DFT results

Formula & Symmetry & System & Method & Remark & Valence band maximum below the vacuum level [eV] & expt. \\
\hline
Cs2RbGaF6 & Fm-3m & (110) surface, 12.9 Å film & DFT-PBEsol & - & 6.97 & - \\
Cs2SCl4Br2 & I4/mmm & (101) surface, 11.9 Å film & TASK & - & 6.21 & - \\
CdMg$_{2}$S$_{2}$Se (100) & Cmc2$_{1}$, no. 36 & 18.5 Å slab & r2SCAN+D4 & - & 6.41 & - \\
SrSbO2Cl & Cmcm & (100) surface, 11.3 Å film & vdW-DF2 & - & 6.36 & - \\
zinc antimonide (ZnSb$_{2}$) & P2$_{1}$/c, no. 14 & (001) surface, 12.9 Å slab & BEEF-vdW & - & 4.99 & - \\
lithium zirconium oxide (100) & Cmmm, no. 65 & 10.5 Å slab & DFT-r2SCAN & - & 5.22 & - \\
HgGeSb$_{2}$ (110) & I-42d, no. 122 & 11.2 Å slab & r2SCAN+SOC & - & 4.59 & - \\
CaHOF (100) & Pmn2$_{1}$, no. 31 & 8.8 Å slab & DFT-HSE06 & - & 6.57 & - \\
CdSiSb2 & I-42d & (110) surface, 6.7 Å film & DFT-r2SCAN & - & 4.99 & - \\
Ti2N2S & Cmc21 & (010) surface, 8.9 Å film & optB88-vdW & - & 5.94 & - \\
magnesium zinc telluride (MgZnTe$_{2}$) & I-42d, no. 122 & (110) surface, 11.1 Å slab & r2SCAN+rVV10 & - & 5.74 & - \\
half-Heusler NiZrGe (110) & - & 4.1 Å slab & r2SCAN+rVV10 & - & 3.99 & - \\
sodium thallium bromide (Na$_{3}$Tl$_{2}$Br$_{5}$) & C2/m, no. 12 & (100) surface, 12.6 Å slab & DFT-r2SCAN & - & 6.32 & - \\
Pb$_{4}$AsI$_{5}$ (100) & C2/m, no. 12 & 9.6 Å slab & DFT-r2SCAN & - & 5.09 & - \\
MoWSSe$_{3}$ & Pm, no. 6 & atomically thin sheet, 2-layer-thick film & rev-vdW-DF2 & doubtful & 5.63 & - \\
MgBe2P2 & P-3m1 & (10-11) surface, 14.0 Å film & SOGGA & - & 4.12 & - \\
plutonium(III) iodide & Cmcm, no. 63 & atomically thin sheet, 1L & LDA+U & - & 6.19 & - \\
magnesium zirconium nitride (MgZrN$_{2}$) & I4$_{1}$/amd, no. 141 & (110) surface, 14.1 Å slab & DFT-r2SCAN & - & 4.00 & - \\
Ga$_{8}$Te$_{3}$Se$_{5}$ & - & As$_\text{Se}$ (site 1 of 5) in a sheet, doped with 6.67% arsenic & DFT-PBEsol & doubtful & 5.48 & - \\
sodium indium gallium selenide (Na$_{2}$InGaSe$_{4}$) & I-4, no. 82 & (100) surface, 6.7 Å slab & DFT-r2SCAN & - & 5.59 & - \\
K2MoO2S2 & C2/c & (001) surface, 8.2 Å film & WC & - & 5.77 & - \\
Cu2SiS3 & Imm2 & (010) surface, 10.8 Å film & DFT (LDA) & - & 4.92 & - \\
titanium(IV) oxide (001) & Pnma, no. 62 & 13.6 Å slab & DFT-PBEsol & - & 6.65 & TiO2 (P42/mnm): ionisation energy 7.36 eV (single crystal, (001) face, photoelectron spectroscopy) \\
sodium gallium iodide (Na$_{4}$GaI$_{5}$) & C2/m, no. 12 & (100) surface, 6.6 Å slab & DFT-r2SCAN & - & 5.15 & - \\
α-plumbous chloride (100) & - & 7.7 Å slab & DFT-r2SCAN & - & 6.84 & - \\
bismuth indium selenide (BiInSe$_{3}$) & Pnma, no. 62 & (010) surface, 4.1 Å slab & DFT-PBEsol & - & 6.01 & - \\
LiInI4O12 & P-1 & sheet, 1 layer & r2SCAN+D3(BJ)-ATM & - & 7.26 & - \\
K2PdF4 & C2/m & (110) surface, 5.0 Å film & DFT-r2SCAN & - & 4.67 & - \\
Zn$_{2}$MgSSe$_{2}$ (100) & Imm2, no. 44 & 9.9 Å slab & N12 & - & 5.62 & - \\
In$_{4}$S$_{5}$Br & - & atomically thin sheet, closely spaced dopants & DFT-PBEsol & doubtful & 5.17 & - \\
GeSi$_{2}$ (110) & I4$_{1}$/amd, no. 141 & 5.5-Å-thick slab passivated with hydrogen & DFT-PBEsol & doubtful: the cells may differ in a second way, such as a distortion that only some of them made, so their differences needn't come from the stated change & 5.27 & - \\
magnesium lanthanum phosphide (MgLa$_{2}$P$_{2}$) & P4/mbm, no. 127 & (101) surface, 10.6 Å slab & HSE12s & - & 3.09 & - \\